{"compound": "hexagonal ordered Mg0.5Cd0.5Cl", "space_group": "P6_3/mmc", "method": "r2SCAN+rVV10", "ΔEf [eV atom⁻¹]": -1.45}
{"compound": "NbCrMo2C2N2", "space_group": "P-3m1", "system": "-1.5% uniaxial strain along [11-20]", "method": "PBEsol+DMFT", "largest long-lived d-shell local moment in the paramagnetic state [Bohr magnetons]": 0.109, "max. d-shell μ_inst [Bohr magnetons]": 1.903, "mass enhancement m*/m": 1.153}
{"compound": "orthorhombic In5B2P5As2", "space_group": "Imm2", "method": "r2SCAN", "mean atomic volume [Å^3/atom]": 21.9}
{"compound": "monoclinic Al2Bi3ScO9", "space_group": "C2/m", "method": "PBEsol", "ΔEf [eV atom⁻¹]": -2.13}
{"compound": "La2CoAg", "space_group": "P21/m", "system": "+1.5% uniaxial strain along [010]", "method": "MS-PBEl", "average DOS within approximately ±0.2 eV of the Fermi level [states/eV per atom]": 0.703}
{"compound": "tetragonal PdTa2Si2", "space_group": "P4/mbm", "method": "PBEsol", "calculated E_gap [eV]": 0.00}
{"compound": "C3H12GaN", "space_group": "R3m", "system": "at 8 GPa", "method": "HSE06+BSE", "binding energy of the lowest Q = 0 exciton [eV]": 1.263, "excitation energy of the lowest-lying bright excitonic state [eV]": 5.632, "n_BSE(589 nm)": 1.914}
{"compound": "tetragonal Ag4CuAu4", "space_group": "I-42m", "method": "r2SCAN", "average DOS within approximately ±0.2 eV of the Fermi level [states/eV per atom]": 0.254}
{"compound": "orthorhombic Ni2CuAu9", "space_group": "Cmmm", "method": "EAM (force field)", "mean atomic volume [Å^3/atom]": 15.6}
{"compound": "trigonal Al2TaTi3C2", "space_group": "P-3m1", "method": "r2SCAN", "average DOS within approximately ±0.4 eV of the Fermi level [states/eV per atom]": 0.327}
{"compound": "orthorhombic ZnCoSc", "space_group": "Imma", "system": "biaxially strained by +1% in the (100) plane", "method": "SevenNet-0 (machine-learned potential)", "mean atomic volume [Å^3/atom]": 15.2}
{"compound": "L12 SnNi3", "space_group": "Pm-3m", "observed": "a = 3.734 Å (single crystal, single-crystal X-ray diffraction)", "method": "r2SCAN", "length of lattice vector a [Å]": 3.691, "density [g/cm3]": 9.731, "mean nearest-neighbour (NN) spacing [Å]": 2.610, "d_min(Ni–first shell) [Å]": 2.610, "longest Ni bond length in the first coordination shell [Å]": 2.610}
{"compound": "trigonal LaIn2NaP2", "space_group": "P-3m1", "method": "vdW-DF2", "mean atomic volume [Å^3/atom]": 26.4}
{"compound": "HgI", "space_group": "I4/mmm", "system": "-2% biaxial strain in the (001) plane", "method": "r2SCAN+D3(BJ)", "strain energy [meV atom⁻¹]": 2.788, "avg. in-plane stress (+ = tension) [GPa]": -0.634}
{"compound": "WSnO4", "space_group": "Pnna", "method": "MS2", "remark": "doubtful", "reciprocal of the direction-averaged inverse hole effective mass [m_0]": 2.190}
{"compound": "trigonal HgCdPb2Se4", "space_group": "P3m1", "method": "PBE0", "calculated E_gap [eV]": 1.75}